Simulation summary

crystal, space group, system, functional, remark, result, experiment
B2NSb, P3m1, -, r2SCAN, -, density of states N(E) averaged over approximately EF ± 0.2 eV 0.204 states/eV per atom; average Fermi velocity 4.029 10⁵ m/s, -
InAl2P2As, P3m1, -, PBEsol, -, CBM effective mass 0.34 m₀, -
HfSe2, P4_2/nmc, -, HSE06@PBE, -, "calculated direct gap Eg,dir 1.056 eV", "HfSe2 (1T, P-3m1): smallest direct gap 2.02 eV (reflectivity)"
SnReSe4, P2/m, -, r2SCAN, -, net magnetic moment μ 0.2 μ_B/atom, -
CsKTeCl6, F-43m, -, PET-MAD-S 1.6 (machine-learned potential), -, average volume per atom 31 Å3/atom, -
AgGaS2, Pmn2_1, -, LAK, doubtful: it includes the strain energy of another functional's geometry, formation energy per atom -0.6 eV/atom, "AgGaS2 (I-42d): formation enthalpy -302.8 kJ/mol (298 K, EMF)"
MnPt, P4/mmm, -, PBEsol, not the ground state, elastic stiffness constant C12 77.81 GPa; elastic stiffness constant C13 167.9 GPa; elastic stiffness constant C33 257.7 GPa; elastic stiffness constant C44 114.3 GPa; maximum site-projected spin moment 3.731 μ_B; ν (Hill average) 0.312, "ordered moment 4.3 μB (tetragonal, for Mn, 290 K)"
TiVO4, I-4m2, -2% biaxial strain in the (110) plane, PBEsol, -, average volume per atom 11 Å3/atom, -
YTiZr2, P3m1, under biaxial strain of -1% in the (0001) plane, r2SCAN, -, density of states N(E) averaged over approximately EF ± 0.4 eV 1.142 states/eV per atom, -
Au3CdSn, P3m1, under +2.4% shear between [11-20] and [0001], PBEsol, -, density of states N(E) averaged over approximately EF ± 0.2 eV 0.287 states/eV per atom; strain-induced change in total energy 0.996 meV atom⁻¹; σ_shear 0.608 GPa, -
Mg2Zn3S4Se, R3m, -, rev-vdW-DF2, -, formation energy per atom -1.1 eV/atom, -
Ir2TlGe2, P-3m1, -, PET-OMat-S (machine-learned potential), -, lowest q = 0 optical phonon frequency ν_opt (minus sign if imaginary) 17.89 cm-1, -
Y4MgZnS8, F-43m, +0.75% strain applied along the [111] axis, mBJ, -, calculated Eg 2.3 eV, -
CdCl2, R-3m, +2% strain applied along the [11-20] axis, HSE06@PBE, -, calculated Eg 4.7 eV, "unstrained CdCl2 (R-3m): band gap 6.4 eV (single crystal, near-normal-incidence reflectance)"
GaTe, R3m, -, LDA, -, calculated Eg 0.0 eV, "GaTe (monoclinic layered, C2/m): band gap 1.66 eV (photoluminescence)"
AuCuO4F2, -, 2D sheet, PBEsol, -, CBM effective mass 3.60 m₀, -